We ran DFT-PBEsol on orthorhombic V3N2 [Pmn2_1, no. 31] and found that its volume is 9.5 Å³ per atom.

We ran DFT-r2SCAN on Mn3GeC [I4/mcm] and found that its bulk modulus is 142 GPa.

When monoclinic V7Li4O12 [C2/m, no. 12] is calculated with r2SCAN+U (remark: without LO-TO splitting), the highest zone-center phonon frequency is 594 cm⁻¹.

We ran DFT-r2SCAN on fergusonite erbium niobate(010) and found that its surface energy is 0.84 J/m².

When AsTe3 [R-3m] is calculated with r2SCAN+rVV10, the density is 6.69 g/cm³, the energy above competing phases is 100 meV/atom, the cohesive energy is 2.55 eV/atom and the states at Fermi level is 0.52 per eV per atom.

We ran DFT-r2SCAN on monoclinic HfSc5N5(010) [C2/m, no. 12] and found that its surface energy is 1.38 J/m².

We ran r2SCAN+rVV10 on In2Ni3S2 shandite and found that its volume is 15.8 Å³ per atom.

We ran DFT-r2SCAN on Sc6Sb5Te [P4/mmm] and found that its bulk modulus is 70 GPa.

When cubic RuTlCs2F6 [Fm-3m, no. 225] is calculated with DFT-r2SCAN, the depth of absorption at 30.4 nm by TDDFT is 21.0 nm, the depth of absorption at 58.4 nm by TDDFT is 10.3 nm, the reflectance at 30.4 nm by TDDFT is 0.58 % and the reflectance at 58.4 nm by TDDFT is 6 %.

When monoclinic Ni3Mo2O11Te [C2/m, no. 12] is calculated with r2SCAN+U, the bulk modulus is 106 GPa.

When cubic Rh6Tb2Si(110) [Fm-3m, no. 225] is calculated with DFT-r2SCAN, the work function is 4.03 eV.

We ran DFT-r2SCAN on the (10-14) surface of La2MgMnO6 [R-3] and found that its ionization potential is 6.04 eV.

When gadolinium aluminate perovskite [Pnma, no. 62] (temperature: 300, grain: 20, mass of: Al, mass: 45.0) is calculated with Boltzmann equation in r2SCAN, with Al's mass set to 45 (remark: without scattering by spins), the lattice thermal conductivity along b at 300 K by the Boltzmann equation in r2SCAN, with one element's mass changed is 9.47 W/(m K), the lattice thermal conductivity along c at 300 K by the Boltzmann equation in r2SCAN, with one element's mass changed is 10.19 W/(m K) and the mean lattice thermal conductivity in grains of 20 nm at 300 K by the Boltzmann equation in r2SCAN, with one element's mass changed is 3.25 W/(m K).

We ran DFT-HSE06 on stannite copper cadmium germanium selenide [I-42m, no. 121] and found that its calculated band gap is 0.93 eV. Measurements on it find a band gap of 1.14 eV (powder, external quantum efficiency edge).

We ran r2SCAN, with independent particles on Ba12Ir2Au5 [Pm] (gap: HSE06, wavelength: 365, period: 100, width: 30, height: 150) and found that its film's refractive index n at 365 nm is 1.50 and its film's extinction coefficient k at 365 nm is 1.63.

We ran DFT-r2SCAN on rhombohedral Pd6Rh7 [R-3m, no. 166] and found that its net magnetic moment is 0.65 μB per atom.

We ran DFT-r2SCAN on trigonal Zr2Te3 [P-31c, no. 163] and found that its shear modulus is 36 GPa and its Young's modulus is 89 GPa.

When monoclinic HfHg3Se2Cl6 [P2_1/c, no. 14] is calculated with HSE06, with r2SCAN's spin-orbit correction, the calculated band gap in the photodiode is 3.95 eV.

When BaNi2F6 [Pnma] is calculated with r2SCAN+U, the bulk modulus is 76 GPa.

When Ca4Ir2O9 [C2/m] is calculated with DFT-r2SCAN, the density is 5.80 g/cm³, the energy above competing phases is 175 meV/atom, the cohesive energy is 5.26 eV/atom and the states at Fermi level is 0.19 per eV per atom.

We ran r2SCAN+rVV10 on orthorhombic VZn2N3 [Cmc2_1, no. 36] and found that its volume is 11.4 Å³ per atom.

We ran derived from AMSET without the carriers' screening of phonons (r2SCAN's bands fitted to HSE06's, with spin-orbit coupling), and from the phonons' Boltzmann equation (r2SCAN+rVV10) on monoclinic Cd4GeSe6 [Cc, no. 9] and found that its peak figure of merit with holes at 600 K for the lattice scaled from 300 K is 0.444.

We ran HSE06+D3 on tetradymite-type Sb2Te2Se and found that its volume is 29.6 Å³ per atom. Measurements on it find a volume of 30.32 Å³/atom (302 K, diffraction).

We ran a learned potential, harmonic, on a structure that the potential relaxed and DFT didn't on monoclinic RbHS3 [P2_1, no. 4] and found that its lowest optical phonon at Γ (negative if imaginary) by a learned potential is 36 cm⁻¹, its highest phonon at Γ without the LO shift by a learned potential is 2248 cm⁻¹, its lowest phonon among the waves that double the cell (negative if imaginary) by a learned potential is 24 cm⁻¹, its most imaginary phonon (negative, or 0 if there is none) by a learned potential is 0 cm⁻¹, its top of the phonon spectrum by a learned potential is 2293 cm⁻¹ and its mean phonon frequency by a learned potential is 389 cm⁻¹.